Computed values

When CsCl-type ruthenium monosilicide (Pm3̄m, no. 221) (fixed RuAl cell) is calculated with BLYP, the calculated VBM–CBM gap is 0.00 eV. As measured, unstrained RuSi (P213) has a band gap of 0.26 eV (electrical transport).
When Zn₂Cd₄SSe₅ (P3m1, no. 156) is calculated with MACE-MPA-0 (machine-learned potential), the softest optical mode frequency at q = 0 (negative if unstable) is 22.16 cm^-1.
When AlAuSc (F4̄3m, no. 216) is calculated with r2SCAN meta-GGA, the V/N is 20.9 Å³/atom.
We ran GGA-PBE on Sc2InGaO6 (R3) (-1.5% biaxial strain in the (10-10) plane) and found that its length of lattice vector c is 14.11 Å, its crystallographic density D_x is 5.319 g/cm³, its average distance from each atom to its closest neighbor is 2.024 Å, its smallest first-neighbour distance of gallium is 1.960 Å, its distance from Ga to its farthest first-shell neighbor is 2.133 Å and its strain along the (101̄0) plane normal is 1.381 %.
We ran DFT-LDA on ordered AlAs₀.₂₅P₀.₇₅ (P4̄3m, no. 215) and found that its V/N is 20.6 Å³/atom.
We ran optB88-vdW on CoIrRuW (Pmmm, no. 47) (-0.75% [100] uniaxial strain) (remark: without LO-TO splitting) and found that its highest phonon wavenumber at q = 0 (without LO–TO splitting) is 225 cm^-1.
When ZnScInO₄ (R3m, no. 160) (-0.8% biaxial strain parallel to (112̄0)) is calculated with GGA-PBEsol, the strain along the (112̄0) plane normal is 0.831 %.
We ran GGA-PBEsol on InSe (indium(II) selenide) (I4/mcm, no. 140) and found that its V/N is 26.3 Å³/atom.
When GeSiN2O (Cm) (-1.5% uniaxial strain along [010]) is calculated with GGA-PBE, the unit cell dimension a is 5.702 Å, the lattice parameter b is 9.030 Å, the length of lattice vector c is 5.044 Å, the crystallographic density D_x is 3.702 g/cm³, the average distance from each atom to its closest neighbor is 1.717 Å and the smallest first-neighbour distance of silicon is 1.639 Å.
When PbSnSi₆ (R3m, no. 160) is calculated with GFN1-xTB (tight binding), the softest optical mode frequency at q = 0 (negative if unstable) is 26.17 cm^-1.
When CdHgZn2S4 (P3m1) is calculated with GGA-PBEsol, the effective mass of electrons is 0.10 m_e.
When Mg₂LaKO₄ (P4/mmm, no. 123) (+1.5% biaxial strain parallel to (001)) is calculated with GGA-PBEsol, the unit cell dimension a is 4.096 Å, the length of lattice vector c is 7.082 Å, the crystallographic density D_x is 4.061 g/cm³, the average distance from each atom to its closest neighbor is 2.219 Å, the smallest first-neighbour distance of magnesium is 2.054 Å and the distance from Mg to its farthest first-shell neighbor is 2.054 Å.
We ran GGA-PBEsol on BaCsI₃ (Pm3̄m, no. 221) and found that its V/N is 58.0 Å³/atom.
We ran r2SCAN meta-GGA on InSb (indium monoantimonide) (+1% [111] uniaxial strain) and found that its E_strain is 0.727 meV atom⁻¹ and its uniaxial normal stress (compression negative) is 0.679 GPa.
When BiI (bismuth(I) iodide) (P6₃/mmc, no. 194) is calculated with PET-OMAD-S (machine-learned potential) (remark: doubtful: it includes the strain energy of another functional's geometry), the heat of formation is 0.32 eV per atom. Experiment gives BiI (C2/m) a formation enthalpy of -13.33 kcal/mol, or -0.289 eV/atom (298 K).
We ran LAK on Al₂InScO₆ (P3̄m1, no. 164) (remark: doubtful: it includes the strain energy of another functional's geometry) and found that its heat of formation is -3.13 eV per atom.
We ran MACE-MPA-0 (machine-learned potential) on Ca8Sb4OH2 (I4/mmm) and found that its softest optical mode frequency at q = 0 (negative if unstable) is 39.18 cm^-1.
When Cd4Se3Te (P3m1) (-1.2% biaxial strain in the (0001) plane) is calculated with HSE06 hybrid DFT, the calculated E_g (direct) is 0.859 eV.
When ordered Si₀.₅Ge₀.₂₅Sn₀.₂₅ (Pmm2, no. 25) (-2.4% equibiaxial strain in (001), other strain components zero) is calculated with PBE0, the calculated VBM–CBM gap is 1.15 eV.
We ran DFT-LDA on Sn₄C₃Ge (P3m1, no. 156) (+0.75% biaxial strain parallel to (112̄0)) and found that its mean density of states in a window of roughly ±0.2 eV centred on E_F is 0.170 states/eV per atom, its E_strain is 1.455 meV atom⁻¹ and its avg. in-plane stress (+ = tension) is 1.563 GPa.
When ZnBe₂F₆ (C222, no. 21) (+2.4% equibiaxial strain in (001), other strain components zero) is calculated with HSE06@PBE, the calculated E_g (direct) is 8.396 eV.
When Ni₃Fe₂Mn (P4/mmm, no. 123) is calculated with MACE-MPA-0 (machine-learned potential), the C44 is 119.3 GPa, the polycrystalline Poisson's ratio ν (Hill average) is 0.265, the longitudinal sound velocity v_l (polycrystalline) is 5.500 km/s, the polycrystalline transverse sound velocity is 3.111 km/s and the Debye temperature (elastic) is 456.4 K.
When VF2 (P42/mnm) (+1% biaxial strain in the (001) plane) is calculated with TPSS, the total magnetic moment per atom is 1.00 μ_B/atom.
We ran GGA-PBE on AgTi₃ (Pm3̄m, no. 221) (+2% biaxial strain parallel to (001)) and found that its mean density of states in a window of roughly ±0.2 eV centred on E_F is 1.688 states/eV per atom, its mean Fermi velocity ⟨v_F⟩ is 1.615 10⁵ m/s, its spin polarization near the Fermi level is -15.26 %, its highest spin moment of any atom is 0.271 Bohr magnetons, its E_strain is 3.892 meV atom⁻¹ and its avg. in-plane stress (+ = tension) is 1.860 GPa.
When LiGaTe₂ (lithium gallium ditelluride) (R3̄m, no. 166) is calculated with GGA-PBEsol, the calculated VBM–CBM gap is 0.00 eV. When LiGaTe2 (chalcopyrite, I-42d) is measured, the band gap is 2.31 eV.
When Re₂AuNaO₈ (I4̄, no. 82) (pressure: 4.5 GPa) is calculated with GGA-PBE, the effective mass of electrons is 0.77 m_e.
We ran GGA-PBEsol on ZnAuMn₂ (P4/mmm, no. 123) (-1% [110] uniaxial strain) and found that its total magnetic moment per atom is 0.00 μ_B/atom.
When Nb₂LaLiO₇ (I4̄m2, no. 119) is calculated with GGA-PBEsol, the heat of formation is -2.88 eV per atom.
When AlCu₃Ag (R3m, no. 160) is calculated with PET-OMat-S (machine-learned potential), the G_VRH is 35.42 GPa, the Young's modulus (Voigt–Reuss–Hill average) is 96.55 GPa, the C11 is 170.8 GPa, the C12 is 97.88 GPa, the C13 is 80.49 GPa and the C33 is 198.3 GPa.
We ran SCAN on Ni₉PtCo₂ (P4/mmm, no. 123) and found that its V/N is 10.9 Å³/atom.
We ran rev-vdW-DF2 on ZnSnO2 (P4/nmm) and found that its average distance from each atom to its closest neighbor is 2.079 Å, its unit cell dimension a is 3.885 Å and its average distance from the Zn site to its 4 nearest neighbors is 2.020 Å.
When SnSTe (P3m1, no. 156) is calculated with rVV10, the crystallographic density D_x is 5.502 g/cm³, the average distance from each atom to its closest neighbor is 2.821 Å, the unit cell dimension a is 3.947 Å, the length of lattice vector c is 24.91 Å and the Sn-site bond distance averaged over the first neighbor shell is 2.796 Å.